Computed values

HSE06+D3 gives S_Cl (site 3 of 3) in ordered ZnCl₁.₅Br₀.₅ in Pmm2 (1 in 12) a calculated widest band gap in the vicinity of the Fermi level of 2.359 eV, a calculated ε(lowest unoccupied) − ε(highest occupied) of 2.040 eV, a total magnetic moment per cell of 1 μB and a highest spin moment of any atom of 0.544 μB.
DD-r²SCANH gives Na₂CdSnO₄ in P2/m a calculated widest band gap in the vicinity of the Fermi level of 4.130 eV and a calculated ε(lowest unoccupied) − ε(highest occupied) of 4.130 eV.
r²SCAN predicts that v_O× (next to 4 Cd and 2 Zn) in ordered Cd₀.₇₅Zn₀.₂₅O in Cmmm (32-atom cell) has a calculated widest band gap in the vicinity of the Fermi level of 0.506 eV and a calculated ε(lowest unoccupied) − ε(highest occupied) of 0.506 eV. In the lab, undoped Cd0.75Zn0.25O (alloy, Fm-3m) shows an optical gap of 2.8 eV.
HSE06 predicts that v_Sr× in SrNiH₆ in R3̄m (32-atom cell) has a calculated widest band gap in the vicinity of the Fermi level of 1.584 eV and a calculated ε(lowest unoccupied) − ε(highest occupied) of 0.000 eV.